r2SCAN+rVV10 predicts that monoclinic Al2B4N5As (Cm, no. 8) (remark: doubtful: the cells may differ in a second way, such as a distortion that only some of them made, so their differences needn't come from the stated change) has a density of states within about 0.4 eV of the Fermi energy of 0.049 states/eV per atom. DFT-PBEsol predicts that Ba4TeSe3 (Pm-3m) has a K0 of 37 GPa. DFT-PBEsol gives tetragonal NiCuAl (I4mm, no. 107) (biaxially strained by +2% in the (100) plane, cell otherwise fixed) a density of states within about 0.2 eV of the Fermi energy of 0.463 states/eV per atom, an average Fermi velocity of 6.332 10⁵ m/s and a strain energy per atom of 7.645 meV atom⁻¹. PET-OMAD-S+D3(BJ) (machine-learned potential) gives rhombohedral Bi8Te9 (R-3m, no. 166) (biaxially strained by +2% in the (0001) plane, cell otherwise fixed) a strain energy per atom of 6.769 meV atom⁻¹ and a mean in-plane stress (negative in compression) of 1.624 GPa. As measured, Ba2HfS4 (I4/mmm) has a = 4.834, c = 15.842 Å (powder X-ray diffraction). DFT-PBE gives tetragonal Ba2HfS4 (I4/mmm, no. 139) a unit cell dimension a of 4.964 Å, a c lattice constant of 15.78 Å, a crystal density of 4.965 g/cm3 and a mean distance to the closest neighbouring atom of 2.678 Å. PBE+D3(BJ) gives rhombohedral NiClI (R3m, no. 160) (pressurized to 4 GPa) a unit cell dimension a of 3.602 Å, a c lattice constant of 17.02 Å, a crystal density of 5.756 g/cm3, a mean distance to the closest neighbouring atom of 2.486 Å, a minimum first-shell coordination distance d_min of I of 2.614 Å and a maximum distance from I to its first-shell neighbors of 2.614 Å. GLLB-SC predicts that a two-dimensional structure of Bi2OS2 has a theoretical smallest valence-to-conduction band gap at the same k-point of 1.828 eV. MACE-MPA-0 (machine-learned potential) predicts that L12 TiPt3 ((001) in-plane biaxial strain of +2.4%) has a strain energy per atom of 17.83 meV atom⁻¹ and a mean in-plane stress (negative in compression) of 7.301 GPa. MACE-MPA-0 (machine-learned potential) gives tetragonal BaSr2Ru3O9 (P4/mmm, no. 123) (remark: without LO-TO splitting) a top zone-centre optical mode of 610 cm⁻¹. DFT-PBE gives a two-dimensional structure of manganese iodide (fixed MgI2 cell) an electron affinity χ of 4.03 eV. DFT (LDA) predicts that trigonal Zn6Te5S (P31m, no. 157) has an electron effective mass of 0.11 mₑ. DFT-PBEsol predicts that rhombohedral B2CS (R3m, no. 160) has a unit cell dimension a of 2.890 Å, a c lattice constant of 14.81 Å, a crystal density of 3.053 g/cm3, a mean distance to the closest neighbouring atom of 1.685 Å, a minimum first-shell coordination distance d_min of S of 1.894 Å and a maximum distance from S to its first-shell neighbors of 1.894 Å.